Simulation summary

DFT-PBEsol gives an In1 N1 Sr1(100) slab in P4/nmm (3.8 Å thick film) a surface energy of 0.70 J/m^2.

HSE06+D3 predicts that a 2D form of Mg1 Te1 in R-3m (1L nanosheet) has a calculated minimum vertical band gap of 3.857 eV. When bulk Mg1 Te1 (F-43m) is measured, the band gap is 3.5 eV (quoted in the Experimental column of Table 1).

DFT-r2SCAN predicts that an ordered Ga0.8Al0.2As(100) slab in Imm2 (6.0 Å thick film) has a valence band maximum below the vacuum level of 5.34 eV.

mBEEF gives Li replacing Mo (Li_Mo) in Cr3Si-type Mo3Al (1/24 substitution) an electronic density of states near the Fermi level (within about 0.4 eV) of 0.514 states/eV per atom.

DFT-r2SCAN predicts that neutral interstitial Ir (Ir_i) in Ba1 Ge2 Ir1 Pt1 in I-4m2 (relative to the pure elements, supercell of 25 atoms) (remark: doubtful: it includes the strain energy of another functional's geometry) has an energy of formation of 1.92 eV.

rMS-RPBEl gives an Ag1 Pt1(010) slab in Pmmn (9.4 Å thick film) (remark: doubtful: the cells may differ in a second way, such as a distortion that only some of them made, so their differences needn't come from the stated change) an electronic density of states near the Fermi level (within about 0.2 eV) of 0.600 states/eV per atom.

MS-PBEl predicts that a marcasite-type OsTe2(100) slab (15.8 Å thick film) has a work function Φ of 4.46 eV.

DFT-r2SCAN predicts that Al1 Ca2 O6 Ru1 in Fm-3m (remark: not the ground state) has a formation energy per atom of -2.56 eV/atom.